NiSi (space group Pmmn) by r2SCAN (remark: without LO-TO splitting) => highest zone-center phonon frequency 420 cm⁻¹ [experimental value: NiSi (Pnma): highest zone-centre phonon = 398 cm⁻¹ (film, Raman scattering at room temperature)]
HfNbC$_2$ (space group P4/mmm) by r2SCAN => density of states within about 0.2 eV of the Fermi level 0.282 states/eV per atom, mean Fermi velocity 7.451 10⁵ m/s, shear modulus (Hill average) 212.4 GPa, Young's modulus (Hill average) 507.9 GPa, elastic constant C11 546.5 GPa, elastic constant C12 163.9 GPa
ScInO$_3$ (space group Cc) by MACE-MPA-0 (machine-learned potential) => shear modulus (Hill average) 65.86 GPa, Young's modulus (Hill average) 172.4 GPa, Poisson's ratio (Hill average) 0.309, longitudinal speed of sound in a polycrystal 6.500 km/s, transverse speed of sound in a polycrystal 3.417 km/s, elastic Debye temperature 493.7 K
hexagonal La2O3 (space group P-3m1), +1.5% biaxial strain in the (10-10) plane, other dimensions held by WC (remark: doubtful) => hole mass (harmonic mean over directions) 1.645 m_e
V$_2$SiN$_2$S$_2$ (space group P-6m2) by PBE => volume 11.7 Å³ per atom
Ni$_2$GeSi (space group Pmn2$_1$), +3% biaxial strain in the (001) plane by PBEsol => volume 12.8 Å³ per atom
Al$_2$PSb (space group R-3m) by revPBE+D3(BJ) (remark: without LO-TO splitting) => highest zone-center phonon frequency 334 cm⁻¹
KMgSb (space group P4/nmm), -1% biaxial strain in the (001) plane by LDA (remark: doubtful; without LO-TO splitting) => highest zone-center phonon frequency 307 cm⁻¹
GeSi3 (space group C2), -4.5% biaxial strain in the (001) plane by PBEsol => energy relative to the unstrained cell 45.23 meV/atom, mean in-plane stress, positive in tension -7.281 GPa
WReS$_2$Se$_2$ (space group P3m1) by PBE+D3(BJ) => density of states within about 0.2 eV of the Fermi level 0.480 states/eV per atom
ScGaN2 (space group P-3m1), on the lattice of ScInN2 by GW (G₀W₀@PBEsol) => calculated band gap 1.21 eV
O3-NaCrO$_2$, at 5 GPa by MACE-MPA-0 (machine-learned potential) => volume 10.5 Å³ per atom